Computed values

Calculations on Ta3Mo5 [P-4m2] with DFT-r2SCAN yield a formation energy of -0.1 eV/atom.

With SCAN, we obtain for MgZrO3 [R3c] (remark: doubtful: it includes the strain energy of another functional's geometry) a formation energy of -3.5 eV/atom.

With DFT (LDA), we obtain for In2ZnZrN4 [Pm] (remark: doubtful: it includes the strain energy of another functional's geometry) a formation energy of -0.8 eV/atom.

With DFT-PBEsol, we obtain for HfFe4Pd [F-43m] a formation energy of -0.2 eV/atom.

With DFT (LDA), we obtain for NaTlS [P4/nmm] a formation energy of -0.7 eV/atom.

Calculations on BaRuZnGe2 [I-4m2] with revTPSS yield a formation energy of -0.3 eV/atom.

Calculations on ZrNiCuAl [P-3m1] with DFT-HSE06 yield a formation energy of -0.5 eV/atom.

Calculations on Ca2ThTeS3 [Amm2] with DFT-PBEsol yield a formation energy of -1.9 eV/atom.

With DFT-PBEsol, we obtain for half-Heusler HfIrSb [F-43m] a formation energy of -0.9 eV/atom.

With PET-MAD-S 1.6 (machine-learned potential), we obtain for FrAg3S2 [P-3m1] (remark: doubtful: it relaxed to a cell whose proportions differ from the given one's by over 8%) a formation energy of -0.5 eV/atom.

With DFT-PBEsol, we obtain for In2Ga5P6Sb [R3m] a formation energy of -0.3 eV/atom.

Calculations on K2CsI2Br [Immm] with DFT-PBEsol yield a formation energy of -1.7 eV/atom.

Calculations on RbSnP [R3m] with DFT-HSE06 yield a formation energy of -0.3 eV/atom.

Calculations on Pt3Cd2Cu [P-3m1] with DFT-PBEsol yield a formation energy of -0.1 eV/atom.

Calculations on C2Si3 [Cm] with DFT-PBEsol yield a formation energy of 0.4 eV/atom.

With DFT-r2SCAN, we obtain for VIr3 [Pmmn] a formation energy of -0.5 eV/atom.

With DFT-r2SCAN, we obtain for Heusler Pd2InMg a formation energy of -0.7 eV/atom.

Calculations on SrLaAuGa [F-43m] with DFT-r2SCAN yield a formation energy of -0.6 eV/atom.

Calculations on MgLaZn [P-62m] with DFT-r2SCAN yield a formation energy of -0.3 eV/atom.

With DFT-r2SCAN, we obtain for MoSiC2 [P3m1] a formation energy of 0.1 eV/atom.

Calculations on PdPtAgIn [I4/mmm] with AM05 yield a formation energy of -0.3 eV/atom.

With PET-MAD-S 1.6 (machine-learned potential), we obtain for ZnAt2 [I-42d] a formation energy of -0.7 eV/atom.

With DFT (LDA), we obtain for Nb2Se3Te [P-6m2] (remark: doubtful: it includes the strain energy of another functional's geometry) a formation energy of -0.7 eV/atom.

Calculations on TlGa2Al3As6 [P3m1] with r²SCAN+SOC yield a formation energy of -0.4 eV/atom.

Calculations on PdGe2 [Pnnm] with DFT (LDA) yield a formation energy of -0.3 eV/atom.

Calculations on KAgTe [P63/mmc] with DFT-PBEsol yield a formation energy of -0.6 eV/atom.

With vdW-DF-cx, we obtain for CdPb4SSe4 [I-4m2] (remark: doubtful: it includes the strain energy of another functional's geometry) a formation energy of -0.4 eV/atom.

Calculations on HfIr2In [Fm-3m] with r²SCAN+rVV10 yield a formation energy of -0.7 eV/atom.

With PET-OMat-S (machine-learned potential), we obtain for MoNi [P21/m] a formation energy of 0.0 eV/atom.

With mBEEF, we obtain for Fe2InGe [Fm-3m] (remark: not the ground state; doubtful) a formation energy of 0.3 eV/atom.

Calculations on ZrPbO4 [Cmmm] with SevenNet-l3i5 (machine-learned potential) yield a formation energy of -2.0 eV/atom.

With r²SCAN-L, we obtain for Cu3Pt [I4/mmm] a formation energy of -0.1 eV/atom. Experiment gives Cu3Pt (Pm-3m) a formation enthalpy of -43.2 kJ/mol, or -0.112 eV per atom.